First-principles data

According to optB88-vdW, C15 Co₂Ti (+3% strain along [001], no Poisson relaxation) has a computed band gap of 0.00 eV. According to GGA-PBE, AlCu₂GaS₄ in I-4 has a computed band gap of 1.12 eV. According to PET-MAD-S 1.6 (machine-learned potential), N₂TiZr₃ in Pm (biaxially strained by +2.4% in the (010) plane) has a volume of 15.7 Å³ per atom. At the GGA-PBE level, Al₂As₃BiGa₂ in Pm (+0.5% uniaxial strain parallel to [100]) shows a lattice constant a of 7.279 Å, a lattice constant b of 4.176 Å, a lattice constant c of 7.267 Å, a density of 5.006 g/cm³, a mean distance to the nearest neighbour of 2.525 Å and a shortest distance from Al to its first shell of neighbours of 2.473 Å. At the DFT-LDA level, MgZnO2 in R-3m shows an energy of formation of -2.46 eV per atom. According to GGA-PBEsol, HfO₈Ta₃ in Pmmm (-4.5% strain along [010], no Poisson relaxation) has a mean distance to the nearest neighbour of 1.983 Å, a shortest distance from O to its first shell of neighbours of 1.936 Å and a longest distance from O to its first shell of neighbours of 2.086 Å. Experimentally, NbSi2 (P6222) has a volume of 14.60 Å³/atom (diffraction). According to GGA-PBE, NbSi₂ (niobium disilicide) in Fm-3m has a volume of 18.5 Å³ per atom. At the GGA-PBEsol level, O₃PbRuSe in Amm2 (with the lattice vectors of PbRuO₃S) shows a mean distance to the nearest neighbour of 2.051 Å and a mean distance from the Se site to its 2 nearest neighbours of 2.373 Å. According to PET-MAD-S 1.6 (machine-learned potential), ScIn3N4 in Pm-3m (-2.4% uniaxial strain along [111]) has a lowest optical phonon at the zone centre (negative if imaginary) of 129.6 cm⁻¹. According to PBE+D3(BJ), As₃B₄In₂P₃ in Amm2 has a density of 4.533 g/cm³, a mean distance to the nearest neighbour of 2.057 Å, a lattice constant a of 5.723 Å, a lattice constant b of 3.167 Å, a lattice constant c of 23.87 Å and a mean distance from the As site to its first shell of neighbours of 1.979 Å. According to GGA-PBE, Al₂MnTe₄ in I-42m (under +5.4% shear between [001] and [100]) has a mean distance to the nearest neighbour of 2.663 Å, a shortest distance from Mn to its first shell of neighbours of 2.704 Å and a longest distance from Mn to its first shell of neighbours of 2.727 Å. According to r²SCAN, Al₃NSb₂ in P3m1 (with the lattice vectors of Al₃NAs₂) has a density of states within about 0.2 eV of the Fermi level of 0.278 states/eV per atom. At the r²SCAN level, a sheet of HfZrSe4 (+1.6% biaxial strain in its plane) shows an ionization potential of 5.98 eV. As measured, unstrained As2BaCo2 (I4/mmm) has a band gap of 0 eV (metallic, no gap). At the GGA-PBEsol level, As₂BaCo₂ in I4/mmm (with the lattice vectors of SrCo₂As₂) shows a computed band gap of 0.00 eV. At the GGA-PBE level, CoFe₃Ni₂ in Pmmm (at 7.5 GPa) shows a longest distance from Co to its first shell of neighbours of 2.505 Å and a change in volume of -3.639 %. According to PET-OMAD-S (machine-learned potential), HfO₆Pb₂Sn in P4/mmm (at 20 GPa) has a volume of 12.4 Å³ per atom. At the GFN1-xTB (tight binding) level, Mo₂NbS₈W in Pmm2 (-3% uniaxial strain parallel to [010]) shows a volume of 16.7 Å³ per atom. According to r2SCAN+D3(BJ), Cs2SiF6 in Fm-3m (-1% uniaxial strain along [111]) has an energy relative to the unstrained cell of 0.127 meV/atom and a uniaxial stress, positive in tension of -0.207 GPa. According to r²SCAN, Fe₂Ni₃Pd₂Pt in Pmm2 has a net moment of 1.23 μB per atom. According to GGA-PBEsol, AgCr₄InSe₈ in F-43m (biaxially strained by -1.5% in the (111) plane) has a lattice constant a of 10.59 Å, a density of 5.954 g/cm³, a mean distance to the nearest neighbour of 2.498 Å, a shortest distance from Ag to its first shell of neighbours of 2.537 Å, a longest distance from Ag to its first shell of neighbours of 2.541 Å and a strain normal to the (111) plane of 1.414 %. At the GGA-PBEsol level, BaCaO₆Ti₂ in P4/mmm (under +6.75% shear between [110] and [001]) shows a mean electron mass of 0.54 electron masses. At the r²SCAN level, Au₃PdSn in P3m1 (biaxially strained by -1.5% in the (0001) plane) (remark: doubtful) shows an energy relative to the unstrained cell of 3.483 meV/atom. According to GGA-PBEsol, S₅Ta₂ in Pmm2 has an energy of formation of -0.73 eV per atom. Experimentally, Al0.5Ga1.5O3 (alloy, monoclinic beta, C2/m) has a band gap of 5.15 eV (film, XPS energy loss onset). At the revPBE level, AlGa₃O₆ in Cm (biaxially strained by -1.5% in the (010) plane) shows a computed smallest direct gap of 2.848 eV.